First-principles data

With MACE-MPA-0 (machine-learned potential), we obtain for monoclinic CdZn$_{3}$Se$_{3}$Te (Cm) (+3% [001] uniaxial strain, lateral dimensions fixed) a lowest optical-branch frequency at the BZ center (negative for an imaginary mode) of 33.34 cm-1.

Calculations on rhombohedral Mg$_{3}$InGaO$_{6}$ (magnesium indium gallium oxide) (R3m) with r2SCAN+D3(BJ)-ATM yield a static dielectric constant of 8.4.

With r2SCAN, we obtain for tetragonal B$_{2}$NP (P$\bar{4}$m2) (under biaxial strain of +1.2% in the (110) plane) a (110) out-of-plane strain of -0.506 %.

With r2SCAN, we obtain for PdNiSi2 (Cm) a ⟨d$_{NN}$⟩ (Pd site, 13-fold coordination) of 2.731 Å.

With SOGGA, we obtain for rhombohedral KTlPb$_{2}$Br$_{6}$ (potassium thallium lead bromide) (R3) a harmonic mean of the directional hole effective masses of 0.402 m_0, a polycrystalline shear modulus in the Voigt-Reuss-Hill approximation of 4.66 GPa, an isotropic Young's modulus in the Voigt–Reuss–Hill (VRH) scheme of 12.99 GPa, an elastic stiffness constant C$_{11}$ of 29.45 GPa and an elastic stiffness constant C$_{12}$ of 20.72 GPa.

Calculations on Rb2LiIrBr6 (P-3m1) (on the lattice of Cs2LiIrBr6) with PBEsol yield a calculated lowest direct bandgap of 1.669 eV.

With PET-MAD-S 1.6 (machine-learned potential), we obtain for orthorhombic Tl$_{2}$H$_{2}$I$_{3}$Br (Fmm2) (+1% biaxial strain parallel to (001), zero out-of-plane strain) (remark: without LO-TO splitting) a maximum zone-center phonon frequency (no LO-TO splitting) of 1322 cm-1.

Calculations on MoNi3 (Pm-3n) with EAM (force field) yield an atomic volume of 12.5 Å^3/atom. When MoNi3 (Pmmn) is measured, the volume is 11.90 Å³/atom (diffraction).